{"compound": "Zr2SSe3", "system": "two-dimensional (2D) nanosheet", "method": "PBE+D3(BJ)", "theoretical electronic band gap [eV]": 0.33}
{"compound": "WMoO6", "space_group": "P21, #4", "system": "+3% uniaxial strain along [010], other dimensions held", "method": "PBE0@PBE", "theoretical electronic band gap [eV]": 3.64}
{"compound": "galena (PbS)", "system": "+1.2% uniaxial strain along [001]", "method": "GW (G0W0 from PBE)", "theoretical electronic band gap [eV]": 0.64, "lab value": "unstrained PbS (Fm-3m): band gap = 0.41 eV (bulk)"}
{"compound": "rock-salt LiF", "method": "PBE", "theoretical electronic band gap [eV]": 8.75, "lab value": "optical gap = 12.6 eV (lowest exciton)"}
{"compound": "α-quartz-type CO2", "method": "HSEsol", "theoretical electronic band gap [eV]": 8.33}
{"compound": "ZrSnS3Se", "space_group": "P3m1, #156", "system": "at 1.5 GPa", "method": "GW (G0W0 from PBE)", "theoretical electronic band gap [eV]": 0.95}
{"compound": "BeLu2P2S", "space_group": "P-6m2, #187", "method": "PBE0@PBE", "theoretical electronic band gap [eV]": 2.37}
{"compound": "InFe3O6", "space_group": "R3, #146", "method": "PBE+U", "theoretical electronic band gap [eV]": 2.05}
{"compound": "Pb2SnTiO6", "space_group": "Fm-3m, #225", "method": "PBE", "theoretical electronic band gap [eV]": 2.53}
{"compound": "VMnP", "space_group": "P4/nmm, #129", "system": "+2% biaxial strain in the (110) plane", "method": "PBEsol", "theoretical electronic band gap [eV]": 0.00}
{"compound": "α-cristobalite SiO2", "space_group": "P41212, #92", "method": "HSEsol", "theoretical electronic band gap [eV]": 7.36, "lab value": "SiO2 (phase not stated): band gap = 9.0 eV (indirect)"}
{"compound": "MoTeSe", "system": "two-dimensional (2D) nanosheet", "method": "HSE06", "theoretical electronic band gap [eV]": 0.39}